Computed values

When cubic perovskite caesium lead fluoride (-2% biaxial strain in the (001) plane) is calculated with WC, the volume per atom is 22 A^3/atom. In experiments on unstrained CsPbF3 (Pm-3m), the volume is 21.77 Å³/atom (diffraction).

When VFe2Co [P4/mmm] (+0.75% uniaxial strain along [100]) is calculated with MACE-MPA-0 (machine-learned potential), the volume per atom is 12 A^3/atom.

We ran MACE-MPA-0 (machine-learned potential) on beta-PdBi and found that its volume per atom is 22 A^3/atom. Measurements on it find a volume of 20.90 Å³/atom (diffraction).

When NiPdAs [P-62m, no. 189] (+3.6% uniaxial strain along [11-20]) is calculated with optB88-vdW, the volume per atom is 15 A^3/atom.

When Ni6Si2Ge [P-6, no. 174] (at 5 GPa) is calculated with PBE, the volume per atom is 11 A^3/atom.

When NbMnO4 [Cmmm, no. 65] is calculated with PBEsol (remark: not the ground state), the volume per atom is 11 A^3/atom.

We ran PET-OMat-S (machine-learned potential) on L11 PdPt (-3% biaxial strain in the (0001) plane) and found that its volume per atom is 15 A^3/atom.

We ran PET-OMat-S (machine-learned potential) on Co5RhW2 [Amm2, no. 38] (+3% biaxial strain in the (100) plane) and found that its volume per atom is 13 A^3/atom.

When Cu (copper) is calculated with PBEsol, the volume per atom is 11 A^3/atom. Experiment gives it a volume of 11.81 Å³/atom (diffraction).

When InN (indium mononitride) is calculated with PET-MAD-S 1.6+D3(BJ) (machine-learned potential), the volume per atom is 15 A^3/atom. In experiments on it, the volume is 15.39 Å³/atom (diffraction).

When NiYC2 [Amm2, no. 38] (-2% biaxial strain in the (001) plane) is calculated with r2SCAN, the volume per atom is 12 A^3/atom.

When Pb4HgPd [I422, no. 97] (-2% uniaxial strain along [001]) is calculated with r2SCAN, the volume per atom is 26 A^3/atom.

When trigonal tellurium is calculated with rev-vdW-DF2, the volume per atom is 33 A^3/atom. In the lab, Te (P3221) shows a volume of 34.00 Å³/atom (diffraction).

We ran PW91 on SnCu2Ag [P3m1, no. 156] and found that its volume per atom is 17 A^3/atom.

We ran MACE-MPA-0 (machine-learned potential) on Ga5AlP6 [Cm] (+3% biaxial strain in the (001) plane) and found that its volume per atom is 22 A^3/atom.

When TiZrHfN3 [P-6m2, no. 187] (+1% biaxial strain in the (0001) plane) is calculated with PET-OMAD-S (machine-learned potential), the volume per atom is 11 A^3/atom.

When CdCsI2Br [Pmmm, no. 47] (+1.2% uniaxial strain along [010]) is calculated with PET-MAD-S 1.6 (machine-learned potential), the volume per atom is 39 A^3/atom.

We ran PBE on Ge3SiO8 [C2] and found that its volume per atom is 16 A^3/atom.

We ran PET-OMat-S (machine-learned potential) on NiPt2RuGe4 [Pm, no. 6] (-4.5% uniaxial strain along [010]) and found that its volume per atom is 16 A^3/atom.

When Ga2AlScN4 [Pm, no. 6] is calculated with PET-OMat-S (machine-learned potential), the volume per atom is 12 A^3/atom.

When C14 Os2Y [P63/mmc, no. 194] (-1.5% biaxial strain in the (0001) plane) is calculated with PET-OMAD-S (machine-learned potential), the volume per atom is 17 A^3/atom.

When Nb3TaN4 [R-3m, no. 166] (at 5 GPa) is calculated with r2SCAN, the volume per atom is 11 A^3/atom.

We ran PET-OMat-S (machine-learned potential) on YCoO3 (yttrium orthocobaltite) [R-3c, no. 167] and found that its volume per atom is 10 A^3/atom.

We ran MACE-MPA-0 (machine-learned potential) on TaScGeO [P-6m2, no. 187] and found that its volume per atom is 14 A^3/atom.

We ran SevenNet-0 (machine-learned potential) on Zn5MgO6 [Cm, no. 8] (-1.2% biaxial strain in the (001) plane) and found that its volume per atom is 12 A^3/atom.

We ran MACE-MPA-0 (machine-learned potential) on TiTaHf2O8 [P-4m2, no. 115] and found that its volume per atom is 11 A^3/atom.

When Mg2SSe [Ima2, no. 46] is calculated with PBE, the volume per atom is 25 A^3/atom.

When Li2YBaO5 [P4/mmm, no. 123] is calculated with PBE, the volume per atom is 12 A^3/atom.

When YSc2In3N6 [C2/m] (-0.8% uniaxial strain along [010]) is calculated with PBEsol, the volume per atom is 12 A^3/atom.

We ran r2SCAN on β-quartz silicon(IV) oxide (+1% uniaxial strain along [0001]) and found that its volume per atom is 14 A^3/atom. When unstrained SiO2 (P6222) is measured, the volume is 13.23 Å³/atom (diffraction).

When NdAu2Si2 [I4/mmm] is calculated with PBEsol (remark: not the ground state), the volume per atom is 19 A^3/atom. As measured, it has a volume of 18.63 Å³/atom (diffraction).

When CuMgO2 [P21/m, no. 11] is calculated with PBEsol, the volume per atom is 10 A^3/atom.